Calculated properties

| crystal | symmetry | system | observed | functional | result |
|---|---|---|---|---|---|
| Cu2AuSb | F-43m | - | - | PBEsol | DOS within ~0.2 eV of E_F 0.477 states/eV per atom; mean Fermi speed 5.503 10⁵ m/s |
| WHf2SiO8 | P3m1 | - | - | PBEsol | DOS within ~0.4 eV of E_F 0.373 states/eV per atom |
| fcc Pd | - | (110) biaxial strain, ε = -1% | unstrained Pd (Fm-3m): volume 14.75 Å³/atom (diffraction) | r2SCAN | volume per atom 14.9 Å³ per atom |
| FePtPdNi | Pmm2 | - | - | PBE | largest Ni–ligand distance in the first coordination shell 2.706 Å |